Crystal & Symmetry & System & Method & Remark & Result & observed \\
\hline
trigonal Sn$_{2}$SiGe$_{3}$ & P3m1 & Sb on the Ge site (SbGe) (next to 1 Si and 3 Sn), 1 in 12 & r²SCAN+SOC & - & density of states within about 0.4 eV of the Fermi level 0.148 states/eV per atom & - \\
monoclinic ordered Mg$_{0.375}$Cd$_{0.625}$S & Pm & - & DFT-r2SCAN & doubtful: it includes the strain energy of another functional's geometry & energy of formation -1.10 eV/atom & - \\
alpha-SnO & P4/nmm & sheet, 1 layer & PBE+D3 & - & ionization energy 5.29 eV & SnO (P4/nmm): ionisation energy 4.65 eV (film, p-type, measured in air, photoelectron spectroscopy in air) \\
hexagonal WTa$_{3}$N$_{4}$ & P$\bar{6}$m2 & Mo on the W site (MoW), 1 in 4 & SCAN & - & density of states within about 0.4 eV of the Fermi level 0.232 states/eV per atom & - \\
orthorhombic InBr & Cmcm & Cd on the In site (CdIn), 1 in 12 & DFT-PBE & - & net spin moment of the cell 0.981 μB; largest spin moment on one atom 0.220 μB & - \\
Si2CGe & P3m1 & (11-20) surface, 3.5 Å film & PBE+D3(BJ) & doubtful: the gap is so narrow that the bands may be crossed or inverted & calculated smallest direct gap 0.045 eV & - \\
L12 ScAl3 & Pm-3m & (111) surface, 11.8 Å film & WC & doubtful: it includes the strain energy of another functional's geometry & surface energy 1.38 J/m2 & - \\
rhombohedral Zn$_{2}$MgO$_{3}$ & R3 & - & HSE06@PBE & - & calculated widest gap near the Fermi level 3.323 eV; calculated gap between filled and empty levels 3.323 eV & Zn2MgO3 (alloy, P63mc): band gap 3.99 eV (film, optical transmission) \\
hexagonal diamond Si & - & - & DFT-HSE06 & - & calculated smallest direct gap 1.794 eV & Si (phase not stated): smallest direct gap 3.4 eV (4.2 K, at the Γ point) \\
vacancy-ordered double perovskite SnCs$_{2}$Cl$_{6}$ & - & - & HSE06@PBE & - & calculated band gap 4.03 eV & optical gap 4.89 eV (powder, diffuse reflectance) \\
orthorhombic Zr$_{2}$HfCN$_{2}$ & Imm2 & (0 1 0)-oriented surface, 9.2 Å film & DFT-PBE & - & density of states within about 0.2 eV of the Fermi level 0.209 states/eV per atom & - \\
trigonal Ga$_{3}$As$_{2}$Sb & P3m1 & (11$\bar{2}$0)-oriented surface, 4.2 Å film & DFT-PBE & - & calculated smallest direct gap 1.551 eV & - \\
InGaAu2S6 & P1 & - & DFT-PBE & doubtful & hole mass (harmonic mean over directions) 1.147 m_e & - \\
trigonal SnSSe & P$\bar{3}$m1 & - & PBE+D3(BJ) & - & energy of formation -0.44 eV/atom & - \\
trigonal ordered InAs$_{0.5}$Sb$_{0.5}$ & P3m1 & - & DFT-PBE & - & lattice constant a 4.524 Å; lattice constant c 7.448 Å; density 5.362 g/cm³; mean distance to the nearest neighbour 2.733 Å; mean distance from As to its 4 nearest neighbours 2.726 Å & - \\
orthorhombic TiWO$_{4}$ & Pnc2 & - & DFT-PBEsol & - & density of states within about 0.4 eV of the Fermi level 0.635 states/eV per atom & - \\